Calculations on In<sub>4</sub>GaN<sub>3</sub>As<sub>2</sub> (R3m) with PBE yield an a-axis lattice constant of 3.777 Å, a cell parameter along the c axis of 48.26 Å, a ρ of 6.023 g/cm^3, an average nearest-neighbour interatomic distance of 2.257 Å, a d<sub>min</sub>(In–first shell) of 2.159 Å and a distance from indium to the furthest atom in its first coordination sphere of 2.616 Å.

Calculations on YCd3 (Fm-3m) (at 3 GPa) with r²SCAN yield an a-axis lattice constant of 7.034 Å, a ρ of 8.133 g/cm^3 and an average nearest-neighbour interatomic distance of 3.046 Å. In experiments on YCd3 (Fm-3m) at ambient pressure, a = 7.412 Å (diffraction).

Calculations on Ba<sub>2</sub>LuNi<sub>3</sub>O<sub>7</sub> (Pmmm) with PBE+U yield an a-axis lattice constant of 3.841 Å, a lattice parameter b of 3.962 Å and a cell parameter along the c axis of 11.43 Å.

Calculations on diniobium pentoxide (Pmmn) ([001] axis strained uniaxially by +2%) with PBEsol yield an a-axis lattice constant of 3.814 Å, a lattice parameter b of 12.83 Å, a cell parameter along the c axis of 4.032 Å, a ρ of 4.476 g/cm^3, an average nearest-neighbour interatomic distance of 1.853 Å and a d<sub>min</sub>(Nb–first shell) of 1.774 Å. Experiment gives unstrained Nb2O5 (phase not stated) a density of 4.47 g/cm³.

With PBEsol, we obtain for Hf3TiO8 (Immm) (+2.25% biaxial strain in the (001) plane) an a-axis lattice constant of 6.417 Å, a lattice parameter b of 6.879 Å, a cell parameter along the c axis of 6.678 Å, a ρ of 8.014 g/cm^3, an average nearest-neighbour interatomic distance of 2.038 Å and a d<sub>min</sub>(Ti–first shell) of 1.979 Å.

Calculations on HfVSiGe (Pmm2) ((001) biaxial strain, ε = +3.6%) with PBEsol yield an a-axis lattice constant of 3.068 Å, a lattice parameter b of 8.620 Å, a cell parameter along the c axis of 4.930 Å, a ρ of 8.408 g/cm^3, an average nearest-neighbour interatomic distance of 2.664 Å and a d<sub>min</sub>(Hf–first shell) of 2.883 Å.

Calculations on Mn<sub>2</sub>FePtNi<sub>4</sub> (Pmm2) ((010) biaxial strain, ε = +3%) with PBEsol yield an a-axis lattice constant of 3.681 Å, a lattice parameter b of 3.452 Å, a cell parameter along the c axis of 7.370 Å, a ρ of 10.56 g/cm^3, an average nearest-neighbour interatomic distance of 2.485 Å and a d<sub>min</sub>(Fe–first shell) of 2.455 Å.

With r²SCAN, we obtain for MgBe<sub>4</sub>Au<sub>3</sub> (R3) an a-axis lattice constant of 6.427 Å, a cell parameter along the c axis of 8.762 Å, a ρ of 10.35 g/cm^3 and an average nearest-neighbour interatomic distance of 2.418 Å.

Calculations on Pt2RuIrSi4 (Pm) (at 12 GPa) with PBE yield an a-axis lattice constant of 5.460 Å, a lattice parameter b of 3.316 Å, a cell parameter along the c axis of 6.153 Å, a ρ of 11.86 g/cm^3, an average nearest-neighbour interatomic distance of 2.398 Å and an average distance from the Ir site to its 10 nearest neighbors of 2.635 Å.

With PBE+D3(BJ), we obtain for BiVSe4 (Cm) (at 2 GPa) an a-axis lattice constant of 11.60 Å, a lattice parameter b of 3.506 Å, a cell parameter along the c axis of 6.693 Å, a ρ of 7.190 g/cm^3, an average nearest-neighbour interatomic distance of 2.541 Å and a d<sub>min</sub>(Bi–first shell) of 2.862 Å.

With PBE, we obtain for Co<sub>2</sub>NiAs (I-4) an a-axis lattice constant of 9.272 Å and a cell parameter along the c axis of 4.455 Å.

With PBEsol, we obtain for Cd6PAs3 (R-3m) an a-axis lattice constant of 8.812 Å, a cell parameter along the c axis of 11.10 Å, a ρ of 6.206 g/cm^3 and an average nearest-neighbour interatomic distance of 2.682 Å.

Calculations on ordered InP<sub>0.5</sub>As<sub>0.5</sub> (P-4m2) ((001) biaxial strain, ε = +1.2%) with PBEsol yield an a-axis lattice constant of 4.282 Å, a cell parameter along the c axis of 5.901 Å, a ρ of 5.148 g/cm^3, an average nearest-neighbour interatomic distance of 2.587 Å, a d<sub>min</sub>(As–first shell) of 2.629 Å and a distance from arsenic to the furthest atom in its first coordination sphere of 2.629 Å.

With PBE, we obtain for HfZrSi<sub>2</sub>O<sub>8</sub> (I-4m2) ([001] axis strained uniaxially by +3%) an a-axis lattice constant of 6.598 Å, a cell parameter along the c axis of 6.197 Å, a ρ of 5.587 g/cm^3, an average nearest-neighbour interatomic distance of 1.727 Å, a d<sub>min</sub>(Hf–first shell) of 2.122 Å and a distance from hafnium to the furthest atom in its first coordination sphere of 2.330 Å.

With rev-vdW-DF2, we obtain for ordered WSe<sub>1.5</sub>Te<sub>0.5</sub> (P3m1) ([1-100] axis strained uniaxially by -1.2%) an a-axis lattice constant of 3.331 Å, a cell parameter along the c axis of 13.38 Å, a ρ of 9.393 g/cm^3, an average nearest-neighbour interatomic distance of 2.573 Å, a d<sub>min</sub>(W–first shell) of 2.540 Å and a distance from tungsten to the furthest atom in its first coordination sphere of 2.720 Å.

With PBE, we obtain for lanthanum yttriate (P3m1) ((11-20) biaxial strain, ε = -2.4%) an a-axis lattice constant of 3.768 Å, a cell parameter along the c axis of 5.902 Å, a ρ of 6.162 g/cm^3, an average nearest-neighbour interatomic distance of 2.312 Å, a d<sub>min</sub>(Y–first shell) of 2.208 Å and a distance from yttrium to the furthest atom in its first coordination sphere of 2.248 Å.